Computed values

With r²SCAN, we obtain for PtLa [Cmcm] a K_0 of 90 GPa.
Calculations on Zn3As2 [R-3] with r²SCAN yield an atomic volume of 20.2 Å³/atom. Measurements on Zn3As2 (Pn-3m) find a volume of 19.61 Å³/atom (diffraction).
Calculations on Au5Ca [F-43m] with r²SCAN yield a D_calc of 14.38 g cm⁻³, a cohesive energy per atom of 3.64 eV/atom and a density of states at the Fermi level of 0.248 per eV per atom.
With r²SCAN, we obtain for HfMg2O4 [Imma] (non-spin-polarized) an atomic volume of 11.7 Å³/atom.
With r2SCAN+U, we obtain for Mn2BeTeF4 [P-4] an atomic volume of 21.0 Å³/atom.
Calculations on BiAg3Cl7 [Cm] with rev-vdW-DF2 (remark: the magnetic order is undecided) yield a largest atomic magnetic moment of 0.21 Bohr magnetons, a net magnetization of 0.04 T and a FM stabilisation energy against the most favourable competing order of 1 meV per magnetic atom.
With r2SCAN+U, we obtain for K2Co(SeO4)2·2H2O [P-1] a D_calc of 3.21 g cm⁻³ and an energy above the convex hull of competing phases of -17 meV atom⁻¹.
Calculations on Sb2O3 [P2_1/m] (non-spin-polarized) with r2SCAN+rVV10 yield an E_form of -1.37 eV/atom. In experiments on Sb4O6 (cubic, Fd-3m), the formation enthalpy is -1440.6 kJ/mol (298 K).
With r²SCAN, we obtain for Al2Be6Mn [Imm2] a largest atomic magnetic moment of 2.14 Bohr magnetons, a net magnetization of 0.00 T, a modulus of the electron spin polarization P(E_F) of 0.00 % and a FM stabilisation energy against the most favourable competing order of -221.8 meV per magnetic atom.
Calculations on melanothallite (Cu2OCl2) with r2SCAN+U yield an atomic volume of 17.6 Å³/atom. Experimentally, it has a volume of 17.32 Å³/atom (293 K, diffraction).
With r²SCAN, we obtain for the (101) surface of HfMnP [Pnma] a surface energy γ of 2.17 J m⁻².
Calculations on LiBO2 [Pna21] with PBE0 yield an atomic volume of 7.1 Å³/atom. As measured, LiBO2 (P21/c) has a volume of 9.26 Å³/atom (diffraction).
Calculations on CoMn2B4 [Pmmm] with r²SCAN yield a magnetic moment of 0.00 Bohr magnetons per atom.
Calculations on CuZr2O5 [P21/c] with r²SCAN yield an E_form of -2.96 eV/atom.
With r²SCAN, we obtain for Be2ZnSi3N6 [C222] a D_calc of 3.89 g cm⁻³, an energy above the convex hull of competing phases of 54 meV atom⁻¹ and a cohesive energy per atom of 5.52 eV/atom.
Calculations on AlGaNi2S5 [R3m] with r2SCAN+rVV10 yield a largest atomic magnetic moment of 1.34 Bohr magnetons, a net magnetization of 0.00 T and a FM stabilisation energy against the most favourable competing order of -185 meV per magnetic atom.
Calculations on NiSb2Te5 [P-3m1] with r2SCAN+rVV10 yield a D_calc of 6.82 g cm⁻³, an energy above the convex hull of competing phases of 48 meV atom⁻¹, a cohesive energy per atom of 3.00 eV/atom and a density of states at the Fermi level of 0.22 per eV per atom.
Calculations on Zn3Ni [Pm-3m] (compare: mixture) with LDA yield a volume in the local-density approximation of 11.94 Å³/atom and a LDA-calculated formation enthalpy ΔH_f at 0 K of -0.189 eV/atom.
With r²SCAN, we obtain for RuCa3 [C2/m] an atomic volume of 34.4 Å³/atom.
Calculations on CoSO4F [P-1] with r2SCAN+U+rVV10 yield a magnetic moment of 0.00 Bohr magnetons per atom.
With r²SCAN, we obtain for Cs8CrO5N9F [C2] a D_calc of 3.68 g cm⁻³, an energy above the convex hull of competing phases of 20 meV atom⁻¹ and a cohesive energy per atom of 3.89 eV/atom.
Calculations on the (201) surface plane of Ru2Sm2Ce [C2/c] with r²SCAN yield a surface energy γ of 1.09 J m⁻².
With r2SCAN+rVV10, we obtain for HfZn3PN5 [P2_1/c] a D_calc of 7.04 g cm⁻³, an energy above the convex hull of competing phases of 122 meV atom⁻¹ and a cohesive energy per atom of 4.66 eV/atom.
With r²SCAN, we obtain for WNb3Cu4O12 [R-3] a magnetic moment of 0.00 Bohr magnetons per atom.
Calculations on TiAgIO6 [P312] with r2SCAN+rVV10 yield a magnetic moment of 0.00 Bohr magnetons per atom.
Calculations on Al2GaBN4 [P4_2/mmc] with r²SCAN yield a D_calc of 3.52 g cm⁻³, an energy above the convex hull of competing phases of 219 meV atom⁻¹ and a cohesive energy per atom of 5.53 eV/atom.
With r²SCAN, we obtain for Zn3Mn2V5 [C2/m] (non-spin-polarized) a calculated E_gap of 0.00 eV.
Calculations on Co3TaB2 [R-3m] with r²SCAN yield a shear modulus of elasticity of 179 GPa and a tensile modulus of 449 GPa.
Calculations on the (121) surface plane of Fe2MnP3 [Pnma] with r²SCAN yield a WF of 4.72 eV.
With r²SCAN, we obtain for calcite-type AlBO3 [R-3c] a D_calc of 3.60 g cm⁻³, an energy above the convex hull of competing phases of 2 meV atom⁻¹ and a cohesive energy per atom of 6.62 eV/atom.
With r²SCAN, we obtain for Mn2Cu3Al [R-3m] a shear modulus of elasticity of 89 GPa and a tensile modulus of 214 GPa.
With r2SCAN+rVV10, we obtain for Be(NO3)F [P212121] an E_form of -1.50 eV/atom.